Calculated properties

zinc blende Si$_{0.5}$Ge$_{0.5}$; PET-OMAD-S (machine-learned potential); volume per atom 21.2 Å³/atom
tantalum niobium phosphide TaNb$_{2}$P$_{3}$ (#8); PBEsol; volume per atom 15.5 Å³/atom
NaGaSi2O6 (C2/c), +1.5% uniaxial strain along [100]; PBE; volume per atom 11.0 Å³/atom [measured: unstrained NaGaSi2O6 (C2/c): volume 10.40 Å³/atom (110 K, diffraction)]
Hf5S6Se4 (P3m1), +2% biaxial strain in the (0001) plane; SevenNet-0+D3(BJ) (machine-learned potential); volume per atom 22.9 Å³/atom
tantala (#25), -2.4% uniaxial strain parallel to [010]; PBEsol; volume per atom 12.2 Å³/atom [measured: unstrained Ta2O5 (Pmmm): volume 12.73 Å³/atom (diffraction)]
Mo3Re7 (P3m1); PBEsol; volume per atom 14.9 Å³/atom
scandium aluminum gallium nitride ScAlGaN$_{3}$ (#156); PBE; volume per atom 10.0 Å³/atom
manganese cobalt titanium oxide MnCoTiO$_{4}$ (#63); PBE+U; volume per atom 12.4 Å³/atom